Computed values

Fe4Pd2PtNi (space group C2/m) | EAM (force field) | volume per atom 12.7 Å³/atom
Cs₂WF₄Cl₂ (space group P4/mmm, No. 123) | DFT-PBEsol | volume per atom 21.4 Å³/atom
AlNbO₄ (space group Pnc2, No. 30) | MACE-MPA-0 (machine-learned potential) | volume per atom 10.5 Å³/atom
orthorhombic NiGe | DFT (LDA) | volume per atom 12.7 Å³/atom; vs observed: volume = 13.40 Å³/atom (diffraction)
Ta₂NbMo₂C₅ (space group I4/mmm, No. 139) | PET-OMat-S (machine-learned potential) | volume per atom 10.9 Å³/atom
Cr₂WHfN₄ (space group P3m1, No. 156) | DFT-PBEsol (remark: doubtful) | volume per atom 9.3 Å³/atom
Ni₇Al₂Sn₂ (space group P6̄m2, No. 187) | DFT-PBE | volume per atom 13.6 Å³/atom
ordered Sn₀.₅Si₀.₅Se₂ (space group C2, No. 5), biaxial ε∥ = -0.5%, (001) plane | MACE-MPA-0 (machine-learned potential) | volume per atom 32.9 Å³/atom
LiPO₃ (space group R3m, No. 160) | SevenNet-l3i5+D3(BJ) (machine-learned potential) | volume per atom 14.2 Å³/atom; vs observed: LiPO3 (P21/c): volume = 11.91 Å³/atom (diffraction)
ordered In₀.₂₅Ga₀.₂₅Al₀.₅Sb (space group Pmm2, No. 25) | DFT-PBEsol | volume per atom 30.3 Å³/atom
ZrNbN₂ (space group P4/mmm, No. 123) | PW91 | volume per atom 11.5 Å³/atom
ordered In₀.₂₅Al₀.₇₅As₀.₇₅Sb₀.₂₅ (space group Ima2, No. 46) | PBE+D3(BJ) | volume per atom 25.7 Å³/atom
Na₂Te₃ (space group Cmce, No. 64) | DFT-PBEsol | volume per atom 30.3 Å³/atom
PbCdSSe (space group R3m, No. 160) | PET-OMat-S (machine-learned potential) | volume per atom 32.5 Å³/atom
Ga4Al3PAs6 (space group R3m) | PBE+D4 | volume per atom 22.5 Å³/atom
In₂ScGaO₆ (space group P6̄m2, No. 187) | DFT-PBEsol | volume per atom 12.1 Å³/atom
24R-SiC (space group R3m), +2.4% biaxial strain in the (10-10) plane | MEAM (force field) | volume per atom 10.7 Å³/atom; vs observed: unstrained SiC (24-layer polytype, R3m): volume = 10.37 Å³/atom (diffraction)
Si2N2O (space group Cmc21), +2% uniaxial strain along [100] | PET-MAD-S 1.6 (machine-learned potential) | volume per atom 12.0 Å³/atom; vs observed: unstrained Si2N2O (Cmc21): volume = 11.70 Å³/atom (diffraction)
C15 YIr2 (space group Fd-3m), -1.5% biaxial strain in the (001) plane | MACE-MPA-0 (machine-learned potential) | volume per atom 17.9 Å³/atom; vs observed: unstrained YIr2 (Fd-3m): volume = 17.58 Å³/atom (diffraction)
Sc2Ti2O7 (space group C2/m), +1.5% biaxial strain in the (010) plane | DFT-PBEsol | volume per atom 13.1 Å³/atom
NbWMo2Ge8 (space group Pmmm) | AM05 | volume per atom 15.2 Å³/atom
ordered Cd₀.₅Hg₀.₅Se₀.₅Te₀.₅ (space group P3m1, No. 156) | PBE+SOC | volume per atom 33.2 Å³/atom
Co2NiCu2 (space group Immm) | EAM (force field) | volume per atom 11.3 Å³/atom
Ta₂RuN₃ (space group P6̄2m, No. 189) | DFT (r2SCAN) | volume per atom 11.1 Å³/atom